| crystal | method | VBM depth below vacuum [eV] | experiment |
|---|---|---|---|
| 1T-S2Zr(0001) slab | r2SCAN+rVV10 | 6.77 | S2Zr (P-3m1): ionisation energy = 6.9 eV (single crystal, (001) face, photoemission threshold) |